DFT-r2SCAN run on BeMgAs (P4/nmm) finished: crystal density = 3.44 g/cc, energy relative to competing phases = 374 meV per atom, cohesive energy E_c = 2.93 eV/atom, D(E_F) = 0.21 per eV per atom
r²SCAN+rVV10 run on SrS₄O₁₃ (C2/c) finished: frequency of the lowest-lying optical mode = 44 cm-1, highest Γ-point phonon frequency including LO–TO splitting = 1436 cm-1, total width of the hyperbolic bands = 464 cm-1, ω_min of the polar optical modes = 108 cm-1
r²SCANh run on Zn₃Nd₂P₄ (P6₃/mmc) finished: formation energy = -1.00 eV/atom
r²SCAN+rVV10 run on Li₅SbO₅ (C2/m) finished: volume = 9.6 A^3/atom [measured: volume 9.64 Å³/atom (diffraction)]
DFT-r2SCAN run on proustite Ag₃AsS₃ finished: crystal density = 5.41 g/cc, energy relative to competing phases = -6 meV per atom, cohesive energy E_c = 3.07 eV/atom [measured: density 5.6 g/cm³ (proustite, 293 K)]
RPBE run on CrHo₂O₆ (C2/c), compare: mixture (remark: 4f levels left out) finished: GGA-RPBE atomic volume = 12.87 A^3/atom, RPBE formation energy = -2.630 eV/atom
DFT-PBEsol run on Sc4Pd3Pt (Im-3m), wavelength: 633, thickness: 10 finished: CIELAB b* = 24, C* = 26, fraction of incident solar radiation absorbed by a flat surface = 39 %, visible light transmittance of a film 10 nm thick = 57 %, width of the photon-energy range with indefinite permittivity = 0.00 eV, polarised reflectance contrast ΔR at 633 nm = 0 points
GW (G₀W₀@r²SCAN) run on ZnBr2 (I-42d) finished: calculated band gap = 5.76 eV
a calculation of effective masses (r²SCAN on HSE06's structure, without spin-orbit coupling) run on Sr2GaSbO6 (I4/m) finished: direction-averaged hole mass = 1.75 m_e, electron effective mass for density of states calculations = 0.30 m_e, minimum directional electron effective mass = 0.28 m_e, heaviest principal electron mass = 0.32 m_e, energy separation to the next conduction band at the CBM = 3.88 eV, m*_DOS,h = 6.96 m_e
r²SCAN+rVV10 run on NaLiF2 (P-4m2) finished: volume = 12.6 A^3/atom
r²SCAN+rVV10 with independent particles and HSE06's gap, where absorption reaches 1 per μm run on NbOClF (C2) (remark: by direct transitions alone, 0.27 eV above the indirect gap) finished: E(α = 1 μm⁻¹) = 2.00 eV
DFT-r2SCAN run on AlInO₃ (P6₃/mmc) finished: calculated band gap = 3.04 eV
DFT-r2SCAN run on Cs3SbO3 (P213) finished: magnetization M = 0.00 μ_B/atom
DFT-HSE06 run on GaAlP2N4 (P1) finished: calculated minimum direct energy gap = 3.82 eV, crystal density = 3.40 g/cc, energy relative to competing phases = 105 meV per atom
DFT-r2SCAN run on Pd₃Ca (Pm3̄m) finished: r2SCAN electron-phonon resistivity at 300 K in the lowest-resistivity direction = 11.68 uOhm cm, ratio of the largest to the smallest principal resistivity calculated with r2SCAN = 1, ρ_ph(77 K) from Ziman's formula with r2SCAN = 2.29 uOhm cm, temperature coefficient of the phonon-limited resistivity at 300 K in r2SCAN = 0.35 % per K, Drude momentum relaxation time at T = 300 K calculated with r²SCAN = 20.1 fs, ħω_p (r²SCAN) = 4.56 eV
DFT-r2SCAN run on BiSbF₆ (Pm) finished: volume = 15.4 A^3/atom
DFT-HSE06 run on NbAgCl₆ (C2) finished: calculated band gap = 2.15 eV
r²SCAN+rVV10 run on CsNaH2 (P4/nmm) finished: crystal density = 2.99 g/cc, energy relative to competing phases = 3 meV per atom, cohesive energy E_c = 1.94 eV/atom
DFT-r2SCAN run on Re₂SeS₃ (P1̄) finished: calculated band gap = 1.36 eV
DFT-HSE06 run on AgK₃Cl₂ (P3̄m1) finished: calculated minimum direct energy gap = 1.94 eV
PBEsol with the coupling to phonons run on CuTlIn (F-43m) finished: γ = 3.44 mJ/(mol K²)
the Wannier-Mott model (on r²SCAN's masses and permittivity) run on 2H-NbLiSe₂ finished: effective Bohr radius of the Mott-Wannier exciton = 15.7 Å, Wannier-Mott exciton binding energy = 0.039 eV
DFT-r2SCAN run on Ir₂PdCdO₆ (Cmmm) (remark: the magnetic order is undecided) finished: highest magnetic moment on any atom = 0.30 μB, magnetic polarization J = 0.00 T, absolute DOS spin polarization at E_F = 0.0 %, min(E_non-FM) − E_FM = -4 meV per magnetic atom
Boltzmann equation in PET-MAD, on a structure that the potential relaxed and DFT didn't run on LiCu2VS4 (Fmm2), temperature: 300 finished: average lattice thermal conductivity at 300 K from the Boltzmann transport equation with a machine-learned potential = 5.28 W/(m·K), lattice thermal conductivity along the most conductive direction at 300 K from the Boltzmann transport equation with a machine-learned potential = 7.34 W/(m·K), phonon thermal conductivity κ_ph in the direction where it is lowest, from the Boltzmann equation with an ML potential at 300 K = 1.80 W/(m·K), κ_L,max/κ_L,min at 300 K (MLIP, BTE) = 4.06, average lattice thermal conductivity without isotope scattering at 300 K from the Boltzmann transport equation with a machine-learned interatomic potential = 5.32 W/(m·K), phonon ⟨Γ/ω⟩ at 300 K (MLIP, BTE) = 2.2 %